[PBEsol] CsK2LaI6 [R3]: elastic stiffness coefficient c44 = 3.11 GPa, highest zone-center phonon frequency of the computed cell = 135.4 cm-1, VRH Poisson's ratio = 0.367, isotropic aggregate VP = 1.733 km s⁻¹, vt (polycrystal) = 0.794 km s⁻¹, Debye temperature from elastic wave velocities = 71.88 K
[GFN1-xTB (tight binding)] NiSi2 [Fm-3m], +1.2% biaxial strain in the (111) plane: mean atomic volume = 15.1 Å³/atom; vs experiment: unstrained NiSi2 (Fm-3m): volume 13.17 Å³/atom (diffraction)
[r2SCAN] ordered Hg0.5Zn0.5S [Pna21], -1% (001) biaxial strain: strain-induced change in total energy = 1.702 meV/atom, mean in-plane normal stress in the tension-positive convention = -1.217 GPa
[r2SCAN] β-diniobium carbide [P-31m]: formation energy per atom = -0.61 eV per atom; vs experiment: Nb2C (α, orthorhombic): formation enthalpy -191.5 kJ/mol
[HISS] ordered In0.75Ga0.25Se [Cmcm], in the In3GaTe4 lattice: calculated minimum direct band gap = 1.661 eV
[r2SCAN] CaGaN3Sr2 [P4/mmm], [110]–[001] shear strain: +3.6% (remark: doubtful: the gap is so narrow that the bands may be crossed or inverted): calculated E_gap = 0.02 eV
[HSE06] AuCMnSc2 [P4/mmm] (remark: not the ground state): vt (polycrystal) = 3.270 km s⁻¹, Debye temperature from elastic wave velocities = 423.8 K
[HSE06] Mo2Si3Ti [Amm2], uniaxial [010] strain of +1.5%: density of states within about 0.2 eV of the Fermi energy = 0.079 states/eV per atom, strain-induced change in total energy = 3.218 meV/atom, uniaxial stress (tension positive) = 4.832 GPa
[r2SCAN] AlMnOs [P4/nmm]: elastic stiffness coefficient c33 = 333.0 GPa, elastic stiffness coefficient c44 = 209.6 GPa, VRH Poisson's ratio = 0.262, isotropic aggregate VP = 6.151 km s⁻¹, vt (polycrystal) = 3.495 km s⁻¹, Debye temperature from elastic wave velocities = 498.1 K
[PBEsol] Ni2Si2Zr [I4/mmm], P = 5 GPa: length of lattice vector a = 3.696 Å, lattice parameter c = 9.577 Å, crystallographic density Dx = 6.722 g/cc, mean nearest-neighbor separation = 2.355 Å, shortest Si–X distance (X in the first shell) = 2.230 Å, maximum first-shell bond length around silicon = 2.291 Å; vs experiment: Ni2Si2Zr (I4/mmm) at ambient pressure: a = 3.75, c = 9.68 Å (diffraction)
[Stillinger-Weber (force field)] ordered Cd0.5Hg0.5S [I-42d], +1.5% (100) biaxial strain: strain-induced change in total energy = 3.417 meV/atom, mean in-plane normal stress in the tension-positive convention = 1.440 GPa
[r2SCAN] Ba2PbS3 [P-3m1] (remark: without LO-TO splitting): highest-frequency Γ mode without LO–TO splitting = 238 cm-1
[r²SCAN+rVV10] LiScSeTe [P3m1]: electron effective mass = 1.05 mₑ
[HSE06] As2Cu2Ti [P-3m1]: density of states within about 0.2 eV of the Fermi energy = 0.151 states/eV per atom, G_VRH = 52.34 GPa, E_VRH = 136.3 GPa, elastic stiffness coefficient c11 = 186.3 GPa, elastic stiffness coefficient c12 = 82.55 GPa, elastic stiffness coefficient c13 = 79.23 GPa
[BEEF-vdW] Cl6MgRbRh [P312]: mean atomic volume = 29.2 Å³/atom
[LDA] Ag2K2S4Ti [C222]: calculated E_gap = 1.45 eV